Computed values

According to r²SCAN, CuCdSn<sub>2</sub>Sb<sub>4</sub> (space group I-4) (remark: without LO-TO splitting) has a top optical phonon of 193 cm⁻¹. According to HISS, PbMgC<sub>2</sub>O<sub>6</sub> (space group R-3) (same cell size and shape as BaMgC<sub>2</sub>O<sub>6</sub>) (remark: without LO-TO splitting) has a top optical phonon of 1501 cm⁻¹. At the PET-OMAD-S (machine-learned potential) level, ikunolite (Bi<sub>4</sub>S<sub>3</sub>) (remark: without LO-TO splitting) shows a top optical phonon of 223 cm⁻¹. At the GGA-PBEsol level, ordered CdS<sub>0.8</sub>Te<sub>0.2</sub> (space group I-4) (remark: without LO-TO splitting) shows a top optical phonon of 286 cm⁻¹. According to GGA-PBEsol, KBaBi (space group F-43m) (remark: without LO-TO splitting) has a top optical phonon of 110 cm⁻¹. According to PET-OMat-S (machine-learned potential), ZnHfN<sub>2</sub> (space group I-42d) (remark: without LO-TO splitting) has a top optical phonon of 732 cm⁻¹. According to GGA-PBEsol, Na<sub>2</sub>HgTe<sub>2</sub> (space group P2<sub>1</sub>/m) (same cell size and shape as In<sub>2</sub>HgTe<sub>2</sub>) (remark: without LO-TO splitting) has a top optical phonon of 178 cm⁻¹. At the HSE03 level, h-TiAl<sub>2</sub> (-1% (100) biaxial strain) (remark: without LO-TO splitting) shows a top optical phonon of 366 cm⁻¹. According to r2SCAN+D3(BJ), ordered In<sub>0.75</sub>Ga<sub>0.25</sub>Se (space group R3m) (+1.5% (0001) biaxial strain) (remark: without LO-TO splitting) has a top optical phonon of 256 cm⁻¹. According to r²SCAN, magnesium telluride (space group R3m) (+0.5% (0001) biaxial strain) (remark: without LO-TO splitting) has a top optical phonon of 272 cm⁻¹. According to HISS, LiZn<sub>2</sub>GaAl (space group I-4m2) (remark: without LO-TO splitting) has a top optical phonon of 265 cm⁻¹. At the r²SCAN level, Ag<sub>2</sub>ZnSiS<sub>2</sub>Se<sub>2</sub> (space group Fmm2) (remark: without LO-TO splitting) shows a top optical phonon of 468 cm⁻¹. According to HSE, CsIrTe<sub>2</sub> (space group P-3m1) (remark: without LO-TO splitting) has a top optical phonon of 184 cm⁻¹. At the GGA-PBEsol level, YAu<sub>3</sub>Ge (space group P4mm) (remark: without LO-TO splitting) shows a top optical phonon of 266 cm⁻¹. As measured, SiC (3C (zinc blende), F-43m) has a highest zone-centre phonon of 797.5 cm⁻¹ (292 K, FTIR reflectance). At the r²SCAN level, 4H-carborundum (remark: without LO-TO splitting) shows a top optical phonon of 928 cm⁻¹. According to r²SCAN, BeHg<sub>7</sub>SSe<sub>7</sub> (space group P3m1) (remark: without LO-TO splitting) has a top optical phonon of 515 cm⁻¹. According to GGA-PBEsol, Cs<sub>2</sub>Pd<sub>2</sub>PtSe<sub>4</sub> (space group Fmmm) (-1.5% (010) biaxial strain) (remark: without LO-TO splitting) has a top optical phonon of 253 cm⁻¹. At the r²SCAN level, NaBC (space group P63/mmc) (remark: without LO-TO splitting) shows a top optical phonon of 1071 cm⁻¹. According to rVV10, C3IN (space group P21/m) (remark: without LO-TO splitting) has a top optical phonon of 2210 cm⁻¹. At the r²SCAN level, KRhS<sub>2</sub> (space group P-3m1) (remark: without LO-TO splitting) shows a top optical phonon of 327 cm⁻¹. According to GGA-PBEsol, B1 yttrium(III) nitride (uniaxial [001] strain of -1.5%) (remark: without LO-TO splitting) has a top optical phonon of 255 cm⁻¹. According to GGA-PBEsol, ordered In<sub>0.25</sub>Al<sub>0.75</sub>As<sub>0.25</sub>Sb<sub>0.75</sub> (space group Cm) (remark: without LO-TO splitting) has a top optical phonon of 343 cm⁻¹. At the HSE06+D3 level, TeP2O6F2 (space group P-3) (remark: without LO-TO splitting) shows a top optical phonon of 1090 cm⁻¹. At the GGA-PBEsol level, TiNi<sub>6</sub>In (space group P4/mmm) (remark: without LO-TO splitting) shows a top optical phonon of 285 cm⁻¹. Experiment gives unstrained VS2 (P-3m1) a highest zone-centre phonon of 390 cm⁻¹ (powder, 5 K, far-infrared absorption in a CsI pellet). According to HSE06+D3(BJ), 1T-vanadium(IV) sulfide (uniaxial [11-20] strain of -1.2%) (remark: without LO-TO splitting) has a top optical phonon of 446 cm⁻¹. According to HSE06+D3, Mg<sub>2</sub>Al<sub>2</sub>S<sub>3</sub>Te<sub>2</sub> (space group P-3m1) (at 3 gigapascals) (remark: without LO-TO splitting) has a top optical phonon of 596 cm⁻¹. According to PET-OMAD-S (machine-learned potential), BaLaAg<sub>2</sub>Zn<sub>2</sub> (space group P-3m1) (remark: without LO-TO splitting) has a top optical phonon of 142 cm⁻¹. According to HSE, Ba<sub>2</sub>VO<sub>4</sub> (space group I4/mmm) (+3% (100) biaxial strain) (remark: without LO-TO splitting) has a top optical phonon of 574 cm⁻¹. According to MACE-MPA-0 (machine-learned potential), Au<sub>7</sub>Co (space group Fm-3m) (remark: not the ground state; without LO-TO splitting) has a top optical phonon of 150 cm⁻¹. At the DFT-LDA level, Ca<sub>3</sub>Al (space group Pm-3m) (remark: without LO-TO splitting) shows a top optical phonon of 223 cm⁻¹. According to PET-MAD-S 1.6 (machine-learned potential), ordered KCl<sub>0.2</sub>I<sub>0.8</sub> (space group Immm) (remark: without LO-TO splitting) has a top optical phonon of 143 cm⁻¹. At the r²SCAN level, MgPbSn2Te4 (space group P2/m) (+1.5% biaxial strain in the (001) plane) (remark: without LO-TO splitting) shows a top optical phonon of 157 cm⁻¹.